First-principles data

We ran r2SCAN meta-GGA on C_N (site 1 of 5) in GaB₄N₅ [R3m, no. 160] (C doping level: 6.67%) (remark: doubtful) and found that its M_tot per cell is 0.120 μB and its largest atomic spin magnetic moment is 0.033 μB.
When SnGePCl [Pmn2₁, no. 31] is calculated with rev-vdW-DF2 (remark: without LO-TO splitting), the top zone-centre optical mode is 330 1/cm.
When a Zr₂SrBaO₆(100) slab [I4̄2m, no. 121] (11.8 Å thick film) is calculated with MACE-MPA-0+D3(BJ) (machine-learned potential), the γ_surf is 1.31 J/m^2.
We ran DFT-LDA on a VTiC₂(110) slab [P4/mmm, no. 123] (12.6 Å thick film) and found that its work function is 4.30 eV.
We ran DFT (PBE) on a Cu₂Rh(001) slab [I4/mmm, no. 139] (5.5 Å thick film) and found that its density of states N(E) averaged over approximately EF ± 0.2 eV is 1.187 states/eV per atom.
When WTiCS [P6̄m2, no. 187] is calculated with DFT (PBEsol), the a-axis length is 3.164 Å and the c-axis length is 11.36 Å.
When a CdMgS₂(112̄0) slab [P3m1, no. 156] (8.2 Å thick film) is calculated with PET-MAD-S 1.6 (machine-learned potential), the γ_surf is 0.52 J/m^2.
We ran SevenNet-0 (machine-learned potential) on CuCo₂ [P3̄m1, no. 164] and found that its G_Hill is 46.40 GPa, its polycrystalline Young's modulus (Hill) is 127.3 GPa, its second-order elastic constant C11 is 248.0 GPa, its second-order elastic constant C12 is 156.3 GPa, its second-order elastic constant C13 is 101.3 GPa and its second-order elastic constant C33 is 277.4 GPa.
When Al₅PAs₄ [P1, no. 1] is calculated with HSE06 hybrid DFT, the calculated maximum gap around the Fermi energy is 2.113 eV and the calculated electronic gap between occupied and empty levels is 2.113 eV.
We ran PBE+D2 on Mn_Li in LiH₂N [P4₂/ncm, no. 138] (Mn doping level: 25%) (remark: doubtful: the moment doesn't fit the electron count, so bands are partly filled on this k-mesh) and found that its M_tot per cell is 4.258 μB and its largest atomic spin magnetic moment is 3.551 μB.
When a PbTh(112̄0) slab [R3̄m, no. 166] (8.7 Å thick film) is calculated with r2SCAN meta-GGA, the work function is 3.16 eV.
When the (110) surface of ScVSi4 [F222] (8.4 Å film) is calculated with DFT (PBE), the work function is 3.76 eV.
We ran r²SCAN+SOC on a 2D slab of MoSeTe (remark: doubtful) and found that its CBM depth below vacuum is 4.94 eV.
We ran DFT (PBEsol) on a stage-1 LiC₆(101̄0) slab (11.2 Å thick film) and found that its work function is 5.52 eV.
When NbZrB₄ [Immm, no. 71] is calculated with r2SCAN meta-GGA, the density of states N(E) averaged over approximately EF ± 0.4 eV is 0.235 states/eV per atom.
We ran r2SCAN meta-GGA on Ga substituting for Cd in Zn2CdSb2P4 [P-42m] (1 in 4) and found that its density of states N(E) averaged over approximately EF ± 0.4 eV is 0.222 states/eV per atom.
When Sb_Se in In₄Te₂SeS [P3m1, no. 156] (site fraction 1/4) is calculated with r²SCAN+D3(BJ)-ATM (remark: doubtful), the M_tot per cell is 0.209 μB and the largest atomic spin magnetic moment is 0.039 μB.
We ran DFT (PBE) on the (10-10) surface of V2WC3 [P-62c] (4.3 Å film) (remark: doubtful: it includes the strain energy of another functional's geometry) and found that its γ_surf is 3.13 J/m^2.
When the (10-10) surface of TlBiTe2 [R-3m] (7.9 Å film) is calculated with WC, the IP is 4.52 eV.
We ran PBEsol+D3(BJ) on Inᵢ (q = 0) in In₅P₃AsSb [Cm, no. 8] (30-atom simulation cell) and found that its calculated electronic gap between occupied and empty levels is 0.000 eV.
When Zn0.75Mg0.25S (alloy, P63mc) is measured, the band gap is 3.95 eV (film, 300 K, optical transmission). When P_S (next to 2 Mg and 2 Zn) in Zn₃MgS₄ [Pmm2, no. 25] (25% P doping, +3% biaxial strain in the (001) plane) is calculated with HSE06 hybrid DFT (remark: doubtful), the calculated maximum gap around the Fermi energy is 2.029 eV, the M_tot per cell is 0.111 μB and the largest atomic spin magnetic moment is 0.022 μB.
When Sr_Cs in Cd₄CsAs₃ [P4/mmm, no. 123] (site fraction 1/4) is calculated with r2SCAN meta-GGA, the a-axis length is 4.539 Å, the c-axis length is 10.56 Å, the mean dopant–neighbour distance over the 20 closest atoms is 4.101 Å and the ΔV_atom/V_atom is -3.596 %.
We ran DFT (PBEsol) on Hg₂SeTe [P3m1, no. 156] and found that its calculated bandgap is 0.00 eV.
We ran DFT (PBE) on a theta-Al₂O₃(110) slab (11.4 Å thick film) and found that its IP is 6.44 eV.
We ran PET-OMat-S (machine-learned potential) on Al6As3PSb2 [C2] and found that its G_Hill is 34.96 GPa, its polycrystalline Young's modulus (Hill) is 88.31 GPa, its highest Γ-point phonon frequency of the simulation cell is 384.2 1/cm, its enthalpy of mixing ΔH_mix from the I4̄m2 end members Al₃As₂Sb and Al₃P₂Sb is 1.300 meV atom⁻¹, its Poisson's ratio (Hill) is 0.263 and its Vickers hardness (empirical model) is 5.278 GPa.
We ran SevenNet-l3i5+D3(BJ) (machine-learned potential) on Ag₂Na₃Cl₅ [C2/m, no. 12] and found that its minimum optical phonon frequency ω_min at the Γ point (imaginary modes negative) is 44.35 1/cm.
When P_Se (site 3 of 3) in a sheet of MoW₂S₃Se₃ (P doping level: 16.7%) is calculated with DFT-LDA (remark: doubtful), the M_tot per cell is 0.004 μB and the largest atomic spin magnetic moment is 0.001 μB.
We ran DFT (PBEsol) on RuVTiC [P3̄m1, no. 164] and found that its second-order elastic constant C33 is 452.3 GPa and its second-order elastic constant C44 is 31.55 GPa.
When Hg_Se (q = 0) in HgCd₂SeTe₂ [P3m1, no. 156] (24-atom simulation cell) is calculated with HSE06+D3(BJ) (remark: doubtful: the step to a band edge, which was taken from another method's bands, may not hold here), the calculated electronic gap between occupied and empty levels is 0.000 eV.
Experimentally, S (Fddd) has a work function of 5.4 eV. When the (001) surface of S [Cmmm] (12.9 Å film) is calculated with DFT (PBE), the work function is 4.63 eV.
When Se_Pd (q = 0) in pyrite-type PdSe₂ (24-atom simulation cell) is calculated with optB86b-vdW, the density of states N(E) averaged over approximately EF ± 0.4 eV is 0.552 states/eV per atom.
In the lab, TiO2 (P42/mnm) shows an ionisation energy of 7.57 eV (single crystal, (001) face, UPS work function plus XPS valence-band edge). We ran HSE03 on a (001) slab of TiO₂(B) (12.7 Å thick film) and found that its IP is 7.79 eV.